DFT results

Within HSE06 hybrid DFT, In2ScAlO6 (space group P4/mmm) is found to have a computed band gap of 0.00 eV.
ZnAl2Se4 (space group Ama2) was studied in HSEsol, where its computed band gap equals 2.46 eV. Experiment gives ZnAl2Se4 (I-4) a band gap of 3.52 eV (13 K, optical energy gap).
Within r2SCAN meta-GGA, löllingite-type RuAs2 (+1.5% strain along [010], no Poisson relaxation) is found to have a computed band gap of 0.58 eV. In experiments on unstrained RuAs2 (Pnnm), the band gap is 0.8 eV (powder, 300 K, optical reflectance).
Within HSE06 hybrid DFT, bismoclite (BiOCl) is found to have a computed band gap of 3.58 eV. Experimentally, it has a band gap of 3.4 eV.
AuGaTe2 (space group I4/mcm) was studied in rev-vdW-DF2, where its computed band gap equals 0.00 eV.
Within r2SCAN meta-GGA, BaSc2SnO6 (space group R32) (external pressure of 8 GPa) is found to have a computed band gap of 1.70 eV.
Within DFT (PBE), Ag3TaSb2O9 (space group P-3m1) (fixed Na3TaSb2O9 cell) is found to have a computed band gap of 0.24 eV.
Within DFT (PBEsol), Ni4GeSi3 (space group R3) ((0001) in-plane biaxial strain of -1.2%) is found to have a computed band gap of 0.00 eV.
Within HSE06 hybrid DFT, Si4Ge3Sn (space group Pm) (+2% biaxial strain in the (001) plane, other dimensions held) (remark: doubtful: the step to a band edge, which was taken from another method's bands, may not hold here) is found to have a computed band gap of 0.68 eV.
Within r2SCAN meta-GGA, o-HfO2 (space group Pca2_1) is found to have a computed band gap of 4.64 eV. When HfO2 (phase not stated) is measured, the band gap is 5.8 eV (approximate).
Within r2SCAN meta-GGA, WRuO4 (space group Cmmm) (-2% biaxial strain in the (010) plane) is found to have a computed band gap of 0.00 eV.
Within r2SCAN meta-GGA, Be12Pt (space group I4/mmm) is found to have a computed band gap of 0.00 eV.
Within GW (G₀W₀@PBE), GaIn3O6 (space group R3) is found to have a computed band gap of 2.58 eV.
Ruddlesden-Popper Sr2HfO4 was studied in LAK, where its computed band gap equals 4.45 eV.
rocksalt YSe (external pressure of 4 GPa) was studied in PW91, where its computed band gap equals 0.00 eV. As measured, YSe (Fm-3m) at ambient pressure has a band gap of 0 eV (a metal, no gap).
Within DFT (PBE), TiWO5 (space group I4mm) (fixed HfWO5 cell) is found to have a computed band gap of 0.53 eV.
Within HSE06@PBE, h-BN (space group P63/mmc) (-2% uniaxial strain along [1-100]) is found to have a computed band gap of 4.86 eV. Measurements on unstrained BN (hexagonal (α-BN), P63/mmc) find a band gap of 6.0 eV (approximate).
Within HSE06@PBE, GeSi2O6 (space group C2) (+1.5% uniaxial deformation along [010]) is found to have a computed band gap of 6.47 eV.
AgAlTe2 (space group I-42d) (+2.25% biaxial strain in the (001) plane) was studied in SCAN, where its computed band gap equals 1.31 eV. In the lab, unstrained AgAlTe2 (I-42d) shows a band gap of 2.27 eV (300 K, room-temperature measurement quoted from Tell et al.).
Within HSE06@PBE, Ga2S3 (space group Imm2) is found to have a computed band gap of 2.70 eV. In experiments on Ga2S3 (monoclinic, Cc), the band gap is 3.05 eV (single crystal, 300 K, thermoreflectance).
Within r2SCAN+rVV10, SnMoS4 (space group P-6m2) is found to have a computed band gap of 0.24 eV.
ScVMo2 (space group P2/m) ((010) in-plane biaxial strain of +1.5%) was studied in DFT (PBEsol), where its computed band gap equals 0.00 eV.
InGa3P4 (space group R3m) was studied in DFT (PBEsol), where its computed band gap equals 1.01 eV.
Sr2InPS6 (space group Pmm2) was studied in DFT (PBEsol), where its computed band gap equals 0.00 eV.
YScAlN3 (space group P3m1) (-1.2% uniaxial deformation along [1-100]) was studied in HSE06 hybrid DFT, where its computed band gap equals 1.25 eV.
Within r2SCAN meta-GGA, Cs2SnI6 (space group Fm-3m) is found to have a computed band gap of 0.46 eV.
Within DFT (PBEsol), NbSiC2 (space group P6_3mc) (external pressure of 10 GPa) is found to have a computed band gap of 0.00 eV.
Within HSE06@PBE, a sheet of WTe2 is found to have a computed band gap of 1.49 eV.
ZnAl2O4 spinel (space group Fd-3m) was studied in DFT (PBEsol), where its computed band gap equals 3.97 eV.
Ag3In3Sb2 (space group Pmm2) (external pressure of 4 GPa) was studied in DFT (PBE), where its computed band gap equals 0.00 eV.
CoNiSi4 (space group P4/mmm) was studied in revPBE, where its computed band gap equals 0.00 eV.
Within HSE06@PBE, α-Al2O3 (space group R-3c) is found to have a computed band gap of 7.63 eV. Experimentally, it has a band gap of 9.0 eV (sapphire).